| crystal | space group | system | functional | remark | result | measured |
|---|---|---|---|---|---|---|
| C15 Fe2Zr | Fd-3m | - | PBE | - | magnetic moment 1.02 μ_B/atom | net moment = 1.15 μB/atom (at 4.2 K, from the saturation magnetisation, on a single crystal) |
| ordered PbSe0.5Te0.5 | P3m1 | - | HSE06 | - | calculated minimum direct band gap 1.500 eV | PbSe0.5Te0.5 (alloy, Fm-3m): band gap = 0.3 eV (300 K, optical gap) |
| diamond (C) | - | (001) biaxial strain, ε = +2% | PBE+D3(BJ) | - | energy relative to the unstrained structure 15.60 meV per atom; mean in-plane stress σ_∥ (positive = tensile) 21.64 GPa | - |
| Na6CO | P-6m2 | - | PBE | - | V/N 18.5 Å³ per atom | - |
| LiFe3Co2O8 | R3m | - | PBE+U | - | V/N 10.4 Å³ per atom | - |
| PbRh | P63/mmc | - | PBE | - | crystal density 12.11 g/cm^3; average distance from each atom to its closest neighbor 2.782 Å; lattice parameter along the a axis 4.104 Å; c-axis lattice parameter 5.829 Å; ⟨d⟩ from the Pb site to its 6 NNs 2.782 Å | - |
| NiPt | Pm-3m | - | PBEsol | - | formation energy from the elements -0.01 eV/atom | NiPt (P4/mmm): formation enthalpy = -19 kJ/mol (298 K, calorimetry) |
| GeSi3 | Cmcm | +4.5% uniaxial strain along [001] | r²SCAN | - | V/N 21.2 Å³ per atom | - |
| CoTa2O6 | P42/mnm | spins alternating (001) planes | r²SCAN | doubtful | calculated minimum direct band gap 1.687 eV | CoTa2O6 (trirutile, P42/mnm): band gap = 3.22 eV (powder, UV-Vis diffuse reflectance) |
| delta′-Al3Li | - | - | PBEsol | - | lowest zone-center optical phonon frequency (negative if imaginary) 213.7 1/cm | - |
| GaTi2C MAX phase | P63/mmc | - | r²SCAN | - | formation energy from the elements -0.88 eV/atom | - |
| SnTiBa2O6 | Fm-3m | - | r²SCAN | doubtful: it includes the strain energy of another functional's geometry | formation energy from the elements -2.95 eV/atom | - |